Crystal	Symmetry	System	Method	Remark	Result	lab value
tetragonal GdMn2Ge2	I4/mmm	-	r²SCAN	the magnetic order is undecided	maximum atomic magnetic moment μ_max 7.16 μB; saturation magnetic polarisation J_s 0.00 T; magnitude of the spin polarization at the Fermi level 0.00 %; energy change from FM to the most stable non-FM ordering -51 meV per magnetic atom	ordered moment = 7 μB (polycrystal, for Gd, 5 K, hot-neutron powder diffraction), saturation moment per atom = 0.72 μB (ThCr2Si2 type, 4.2 K, at 120 kOe)
monoclinic Mg4VO5(31-2)	C2/m	on: cation	r²SCAN+U	-	ΔE_ads(CO) at a metal/metalloid cation site -1.19 eV; ΔE_ads(H2O) at a metal/metalloid cation site -0.67 eV; CO adsorption energy minus H2O adsorption energy on a metal/metalloid cation -0.52 eV	-
TmNiGe3	Cmmm	(100) surface, no spin	r²SCAN	-	vacuum work function 4.33 eV	-
rhombohedral PdTa11N12	R32	non-spin-polarized	r²SCAN	-	volumetric mass density 14.49 g/cm3; E_coh 7.37 eV atom⁻¹; D(E_F) 0.165 per eV per atom	-
Y7Pt3	P63mc	-	r²SCAN	-	heat of formation -0.89 eV atom⁻¹	-
CdZnSi2As4	I-4	Ag on Cd's site	the study of a defect (r²SCAN, against HSE06's band edges)	-	defect formation energy (DFE) with E_F at the center of the band gap, under defect-favoring growth conditions 0.32 eV; mid-gap defect formation energy minimised over sites and allowed chemical potentials 0.32 eV	-
cubic Ti3TaC4	Pm-3m	-	r²SCAN	-	bulk modulus K 286 GPa	-
ZnMoO4	P-1	In on Zn's site	the study of a defect in HSE06 (with r²SCAN's lattice and size correction)	-	HSE06 defect acceptor level above the VBM 5.02 eV; HSE06 depth of the defect's deepest level from the nearer band edge 0.81 eV; ionisation energy of the In donor (E_CBM − E_D) from HSE06 0.81 eV	-
alpha-V2O5	Pmmn	-	r²SCAN+rVV10	-	bulk modulus K 79 GPa	bulk modulus = 50 GPa
trigonal KBa2Pd	P-3m1	-	r²SCAN+rVV10	-	heat of formation -0.30 eV atom⁻¹	-
orthorhombic Mg2InSbN4	Pmn2_1	H at an interstitial site	r²SCAN, against HSE06's band edges	-	H⁺ interstitial formation energy at the top of the valence band (chemical potential from H2 gas) -0.79 eV	-
tetragonal SmNbSi	P4/nmm	-	r²SCAN	4f moments left out	net magnetization 0.23 μB per atom	-
hexagonal Er2FeIr3	P6_3/mmc	neutral missing Fe atom	r²SCAN	4f moments left out	change in net spin moment caused by a single vacancy 3.51 μB	-
Fe5Ga3Ge2	C2/m	-	r²SCAN	-	atomic volume 13.1 Å³/atom	-
ZnFeGe2O6	C2/c	-	r²SCAN+U	-	bulk modulus K 112 GPa	-
monoclinic Cu9Au5(100)	C2/m	-	r²SCAN	-	specific surface energy 1.30 J/m²	-
tetragonal KAlTe2(110)	I4/mcm	-	DD-RSH-CAM, as a correction to r²SCAN	-	DD-RSH-CAM electron affinity 1.05 eV; E_vac − E_VBM (DD-RSH-CAM, lowest-energy surface) 4.03 eV	-
orthorhombic Hf2NbIn	Cmcm	-	r²SCAN+rVV10	-	bulk modulus K 126 GPa	-
rhombohedral Sb4Se3	R-3m	-	r²SCAN+rVV10	-	bulk modulus K 36 GPa	-
Ba5Ga4Se10	Cmme	-	r²SCAN	-	heat of formation -1.58 eV atom⁻¹	-
orthorhombic Y4IrCu3	Pmm2	-	r²SCAN	-	net magnetization 0.00 μB per atom	-
rhombohedral MgPd6Al8	R-3	-	r²SCAN	-	mean formation energy of a set of vacancies 1.67 eV	-
rhombohedral Pt4Cu3	R-3m	-	r²SCAN+rVV10	-	average surface energy of the equilibrium crystal shape 1.94 J/m²; percentage area of the main crystallographic form in the equilibrium habit 46 %; flatness of the crystal's equilibrium form 1.401; crystal elongation from the Wulff construction 1; sphericity of the Wulff shape 0.89; formation energy at a particle size of 5 nm 0.075 eV atom⁻¹	-
Ti2CS MAX phase(10-10)	-	-	r²SCAN+rVV10	-	specific surface energy 2.09 J/m²	-